First-principles data

1. rock-salt PbS: rev-vdW-DF2 theoretical smallest direct gap 0.528 eV; vs experiment: smallest direct gap 0.41 eV (rocksalt, 300 K, direct)
2. tetragonal InGa3P2Sb2 in P-4m2, -3% biaxial strain in the (001) plane: HSE06 theoretical smallest direct gap 0.794 eV, energy relative to the unstrained cell 16.20 meV/atom, mean in-plane stress, positive in tension -3.475 GPa
3. rhombohedral KNa2YCl6 in R3: SOGGA11-X theoretical smallest direct gap 8.521 eV
4. rhombohedral Mg2LuNbO6 in R3: HSE06 theoretical smallest direct gap 5.470 eV
5. trigonal ZrSn2S3Se3 in P3m1, +1.5% uniaxial strain along [11-20]: HSE06+D3(BJ) theoretical smallest direct gap 1.879 eV, energy relative to the unstrained cell 1.908 meV/atom, uniaxial stress, positive in tension 1.750 GPa
6. LaInO3 in P63/mmc, -1% uniaxial strain along [11-20]: DD-PBE0 theoretical smallest direct gap 4.571 eV
7. orthorhombic Ca2SnO4 in Imma: PBE0 theoretical smallest direct gap 4.931 eV; vs experiment: Ca2SnO4 (Pbam): band gap 5.05 eV
8. trigonal silver fulminate (AgNCO) in R-3: HSE06 theoretical smallest direct gap 4.252 eV
9. MgCdZnTe2Se in C2: AK13 theoretical smallest direct gap 2.499 eV
10. orthorhombic HfSnO4 in Cmmm, +1% biaxial strain in the (001) plane: DD-r2SCANH theoretical smallest direct gap 4.945 eV
11. tetragonal BaGa2Te4 in P4/nbm, on the lattice of BaIn2Te4: r2SCAN50 theoretical smallest direct gap 3.468 eV
12. triclinic P4SeS in P-1: rVV10 theoretical smallest direct gap 0.231 eV
13. rhombohedral ScZn3GaO6 in R3m: HLE17 theoretical smallest direct gap 3.039 eV
14. trigonal Cd5ZnTe6 in P3m1: HSE06 theoretical smallest direct gap 1.552 eV
15. GaAl2P2Sb in I-4m2, -1.2% uniaxial strain along [001]: LDA theoretical smallest direct gap 0.943 eV
16. rhombohedral MgGa4P4S in R3m: RS-DDH theoretical smallest direct gap 2.092 eV
17. Ba3In2O6 in I4/mmm: vdW-DF-C09 theoretical smallest direct gap 1.399 eV
18. monoclinic Al8P5Sb3 in Pm, +1.5% biaxial strain in the (010) plane: B1WC theoretical smallest direct gap 1.248 eV
19. monoclinic YSc3O8 in Cm, +0.8% biaxial strain in the (010) plane: HSE06 theoretical smallest direct gap 5.500 eV
20. ZnP2 in I4122, on the lattice of CdP2: evGW0@r2SCAN theoretical smallest direct gap 1.987 eV; vs experiment: unstrained ZnP2 (P43212): smallest direct gap 2.46 eV (at an unstated temperature)
21. monoclinic Au2SiS3 in Cc, on the lattice of Au2GeS3: HSE06 theoretical smallest direct gap 2.485 eV
22. orthorhombic Al4P2AsSb in Amm2, -1.5% biaxial strain in the (001) plane: M06-2X theoretical smallest direct gap 3.427 eV
23. wurtzite CdSe in P6_3mc, -1.5% biaxial strain in the (11-20) plane, other dimensions held: DD-RSH-CAM theoretical smallest direct gap 1.824 eV; vs experiment: unstrained CdSe (P63mc): band gap 1.7 eV (bulk)
24. trigonal MoSiGe in P3_212, +1.5% biaxial strain in the (0001) plane: HSE06 theoretical smallest direct gap 0.846 eV, energy relative to the unstrained cell 7.439 meV/atom, mean in-plane stress, positive in tension 5.503 GPa
25. rhombohedral TlInO2 in R-3m: M06-HF theoretical smallest direct gap 8.730 eV
26. tetragonal Sr4Se3Te in I4/mmm: HSE06 theoretical smallest direct gap 2.891 eV
27. monoclinic SrSn5Te6 in C2/m: HSE06 theoretical smallest direct gap 0.646 eV, hole mass (harmonic mean over directions) 0.096 m_e
28. Al5P3As2 in Imm2, at 1 GPa: HSE06 theoretical smallest direct gap 2.151 eV
29. orthorhombic HfWO5 in Amm2: HISS theoretical smallest direct gap 2.076 eV
30. tetragonal InHCl in I4/mmm, at 6 GPa: r²SCAN theoretical smallest direct gap 2.748 eV
31. rhombohedral Cd2Zn3S2Te3 in R3m, +1.6% biaxial strain in the (0001) plane: HSE06 theoretical smallest direct gap 1.056 eV, energy relative to the unstrained cell 4.067 meV/atom, mean in-plane stress, positive in tension 1.447 GPa
32. rhombohedral Y4Al3N7 in R3m: HSE06 theoretical smallest direct gap 1.962 eV, hole mass (harmonic mean over directions) 0.461 m_e